Simulation summary

TiBi2 (space group Fddd, orthorhombic), (010)-oriented surface, t_film = 10.1 Å | r²SCAN | E_surf: 0.74 J m⁻²
Ni17PtSi6 (space group C2, monoclinic) | GAM | N(E) within ~0.4 eV of E_F: 0.771 states/eV per atom
ordered Zr0.25Ti0.75V2 (space group P3m1, trigonal), tantalum substitutional on titanium (Ta(Ti)) (next to 1 Ti, 12 V and 3 Zr), 1 of 9 replaced | GGA-PBEsol | substitution energy E_sub: -0.48 eV
CaGa4 (space group I4/mmm), (100) surface, 13.0 Å film | GGA-PBEsol | N(E) within ~0.2 eV of E_F: 0.311 states/eV per atom
Bi2Te2S (space group C2/m, monoclinic) | r2SCAN+D3(BJ) | average volume per atom: 31.8 A^3/atom; vs expt.: Bi2Te2S (R-3m): volume = 32.29 Å³/atom (diffraction)
Fe7Co (space group I4/mmm, tetragonal), (100)-oriented surface, t_film = 5.9 Å | r²SCAN | electron work function: 4.85 eV
ordered Mg2In2.5Ga0.5 (space group P-1, triclinic) | GGA-PBEsol | N(E) within ~0.4 eV of E_F: 0.391 states/eV per atom
YbPb3, (111)-oriented slab, around 8 angstroms thick, outermost lead swapped out for indium | HISS (remark: doubtful) | N(E) within ~0.2 eV of E_F: 0.478 states/eV per atom
RbCdSbBr5Cl (space group P1, triclinic) | PET-OMat-S (machine-learned potential) | average volume per atom: 39.0 A^3/atom
B2 NiMn (space group Pm-3m), Rh substituting for Ni, 1 in 16 | r2SCAN+rVV10 (remark: doubtful: it includes the strain energy of another functional's geometry) | substitution energy E_sub: -0.42 eV
SrTaNO2 (space group Ima2, orthorhombic) | HSE | median optical transition energy E_med: 7.273 eV
MnAl (space group P4/mmm), Ga substituting for Al, 10% Ga | r²SCAN | N(E) within ~0.4 eV of E_F: 0.480 states/eV per atom | spin polarisation of the electronic states near the Fermi level: -41.61 % | net magnetic moment of the simulation cell (spin only): 25.39 μB | maximum site-projected spin moment: 2.602 μB
BiSbTe3 (space group R3m), sheet, 1 layer | r2SCAN+D3(BJ) | cleavage energy: 0.33 J m⁻²
LaCu2 (space group I41/amd, tetragonal), (100)-oriented surface, t_film = 11.9 Å | r2SCAN+SOC | N(E) within ~0.2 eV of E_F: 0.574 states/eV per atom
Rh2CoAl4 (space group P4/mmm) | AM05+SOC | N(E) within ~0.4 eV of E_F: 0.468 states/eV per atom
KCd2F5 (space group Immm, orthorhombic), bromine substitutional on fluorine (BrF) (3-fold site), 1 of 20 replaced | HSE | theoretical largest energy gap near the Fermi level: 4.513 eV | theoretical energy of the lowest unoccupied state relative to the highest occupied state: 4.513 eV
schreibersite (Fe2NiP), (110)-oriented surface, t_film = 12.5 Å | GGA-PBEsol | theoretical VBM–CBM gap: 0.00 eV
BaHBr2 (space group Pm, monoclinic) | HSE | theoretical VBM–CBM gap: 5.82 eV
Ta2VMoC2 (space group P3m1, trigonal), manganese substitutional on vanadium (Mn(V)), 1 of 4 replaced | BLYP (remark: doubtful: the average over energy may be far from the value at the Fermi level itself, and can even change the other way) | N(E) within ~0.4 eV of E_F: 0.488 states/eV per atom
Fe2AlB2 (space group Cmmm), Zn substituting for Al, 20% Zn | HLE17 | N(E) within ~0.4 eV of E_F: 0.351 states/eV per atom | spin polarisation of the electronic states near the Fermi level: -21.06 % | net magnetic moment of the simulation cell (spin only): 14.76 μB | maximum site-projected spin moment: 1.620 μB
Ti2WGe2 (space group P4/mbm), (101) surface, 12.3 Å film | r²SCAN | E_surf: 2.21 J m⁻²
TlGeSbBr6 (space group P312, trigonal) | HSE | theoretical largest energy gap near the Fermi level: 2.511 eV | theoretical energy of the lowest unoccupied state relative to the highest occupied state: 2.511 eV
WMo2CrN4 (space group P-6m2, hexagonal), carbon substitutional on nitrogen (CN) (next to 3 Mo and 3 W), 1 of 16 replaced | HSE (remark: doubtful: the cells may differ in a second way, such as a distortion that only some of them made, so their differences needn't come from the stated change) | N(E) within ~0.4 eV of E_F: 0.345 states/eV per atom
ZrTeS4 (space group P2/m) | EV93 | harmonic mean of the directional hole effective masses: 0.247 m_0